First-principles data

* CrMn2Co [Fm-3m], +0.8% biaxial strain in the (110) plane: DFT (LDA) (remark: doubtful) orbital moment of the most magnetic element 0.018 μB, energy relative to the unstrained cell 1.785 meV/atom, mean in-plane stress, positive in tension 3.411 GPa
* Ca2H3Br [P-3m1], ε = +1.6% along [0001], all other strain components zero: DSH calculated smallest direct gap 3.512 eV
* RuCaC [P4/nmm], at a pressure of 3 GPa: DFT (LDA) density of states within about 0.2 eV of the Fermi level 0.466 states/eV per atom
* Au3Cu3Ag [I4mm]: EAM (force field) elastic constant C44 61.10 GPa, Poisson's ratio (Hill average) 0.385, longitudinal speed of sound in a polycrystal 3.569 km/s, transverse speed of sound in a polycrystal 1.541 km/s, elastic Debye temperature 210.6 K
* RbKNaSb [P-6m2]: TASK calculated band gap 2.05 eV
* Zn2AuCa2 [Immm]: PET-OMat-S (machine-learned potential) volume 23.1 Å³ per atom
* NiMn4Nb5 [P4/mmm]: DFT-PBEsol reflectance at 589 nm 65.66 %, refractive index at 589 nm 4.615, extinction coefficient at 589 nm 4.715, refractive index at 193 nm 0.816, extinction coefficient at 193 nm 2.810
* Ta5Ni [Cmmm]: DFT-r2SCAN density 15.85 g/cm³, mean distance to the nearest neighbour 2.728 Å, lattice constant a 3.321 Å, lattice constant b 13.32 Å, lattice constant c 4.565 Å, shortest distance from Ni to another atom 2.697 Å
* Au4V [C2/m], +3.6% [010]/[100] shear strain: PBEsol+SOC density of states within about 0.4 eV of the Fermi level 0.780 states/eV per atom, largest spin moment on one atom 2.004 μB, largest orbital moment on one atom, in size 0.075 μB [expt.: unstrained Au4V (I4/m): ordered moment = 1 μB (for V, pulsed-field magnetization)]
* LiCsGeF6 [P312]: DFT-PBEsol volume 16.7 Å³ per atom
* C14H24N2NiO15P4 [C2/c]: M08-SO calculated band gap 6.62 eV
* BaSb3 [P21/c], (001) in-plane biaxial strain of -2.4%: DFT-r2SCAN volume 36.4 Å³ per atom
* C8H26Al2N4 [P-1], at a pressure of 4.5 GPa: r2SCAN+D4 mean electron mass 1.34 electron masses
* CrCu3 [Pm-3m]: r2SCAN+SOC (remark: not the ground state) net moment 1.09 μB per atom
* CrMo2Zr2C5 [R3m], uniaxial strain ε = +1% along [0001]: DFT-r2SCAN mean transverse strain -0.246 %
* CdPb3S4 [Imma]: MACE-MPA-0 (machine-learned potential) energy of formation -0.52 eV per atom
* AlB4NP4 [R3m], at a pressure of 10 GPa: DFT-r2SCAN density 3.110 g/cm³, mean distance to the nearest neighbour 1.865 Å, shortest distance from P to its first shell of neighbours 1.891 Å, longest distance from P to its first shell of neighbours 1.929 Å, change in volume -7.317 %
* CrLiKO4 [I-4]: HSE03 calculated band gap 4.30 eV
* Ti2MoNbO8 [C222]: DFT-PBEsol volume 12.0 Å³ per atom
* ordered Mg0.6Zn0.4S0.2Te0.8 [R3m]: DFT-PBEsol hole mass (harmonic mean over directions) 0.318 m_e
* LiS8 [Cm]: DFT-r2SCAN (remark: doubtful: the average over energy may be far from the value at the Fermi level itself, and can even change the other way) density of states within about 0.2 eV of the Fermi level 0.181 states/eV per atom
* Co8Ti [I4/mmm], ε = -2.4% along [001], all other strain components zero: DFT-PBEsol calculated band gap 0.00 eV
* Sc8ZrN6 [R-3], at 4.5 GPa: DFT-HSE06 calculated band gap 0.00 eV
* HfZr3Pb2As2 [P-3m1], P-3m1 order with 0% unlike pairs: PET-OMat-S (machine-learned potential) energy of formation -0.62 eV per atom
* CsCl-type uranium arsenide: SevenNet-l3i5 (machine-learned potential) volume 21.6 Å³ per atom [expt.: UAs (Fm-3m): volume = 23.96 Å³/atom (diffraction)]
* ordered Zr0.5Ti0.5Si [Pmm2], at a pressure of 3 GPa: DFT-r2SCAN volume 16.1 Å³ per atom
* YPt2Si [P63/mmc]: optB88-vdW density of states within about 0.2 eV of the Fermi level 0.435 states/eV per atom
* Ga3N2Sb [R32]: DFT-HSE06 calculated band gap 1.76 eV
* BaTi2O5 (barium dititanate) [Pnma]: DFT-r2SCAN longest distance from Ba to its first shell of neighbours 3.085 Å
* SnCaBaO4 [Cmc21]: G0W0+BSE refractive index at 589 nm with excitons 1.962
* TiGeSe [P4/nmm]: PET-OMAD-S (machine-learned potential) bulk modulus 111 GPa
* ordered LaScHf0.5Zr0.5Pt2 [C222]: HSEsol+SOC density of states within about 0.2 eV of the Fermi level 0.617 states/eV per atom